| Formula | Space group | Case | Method | Remark | V/N [Å³/atom] | experiment |
|---|---|---|---|---|---|---|
| C2H6N4O2 | P2_1/c, #14 | - | MACE-MPA-0+D3(BJ) (machine-learned potential) | doubtful: it relaxed to a cell whose proportions differ from the given one's by over 8% | 8.6 | volume 7.96 Å³/atom (296 K, diffraction) |
| MgZrCo2 | Fm-3m, #225 | - | WC | - | 14.2 | - |
| Mg2CuInSe4 | I-4, #82 | at p = 6 GPa | r²SCAN | - | 23.2 | - |
| NpRh2Ge2 | I4/mmm, #139 | - | DFT-LDA | - | 16.6 | - |
| Ga2Se2Te | I4_1md, #109 | (100) biaxial strain, ε = -1% | MS-PBEl | - | 29.7 | unstrained Ga2Se2Te (I41md): volume 28.26 Å³/atom (diffraction) |
| Si2CSn | Ama2, #40 | - | r²SCAN | - | 17.2 | - |
| Ca2LaPt2PdCd3 | Amm2, #38 | - | PET-OMat-S (machine-learned potential) | - | 23.3 | - |
| ordered Mg0.5Zn0.5MoN2 | P-3m1, #164 | - | r²SCAN | - | 9.9 | - |
| Rh2SiAs | Pmc2_1, #26 | - | r²SCAN | - | 14.7 | - |
| Cs2TeO2F4 | I4/mmm, #139 | - | HSE | - | 22.4 | - |
| MgTe | F-43m | +1% biaxial strain in the (110) plane | BLYP | - | 36.6 | unstrained MgTe (P63mc): volume 33.00 Å³/atom (diffraction) |
| Hf2PtS4Te2 | P3m1, #156 | - | vdW-DF3-opt1 | - | 23.1 | - |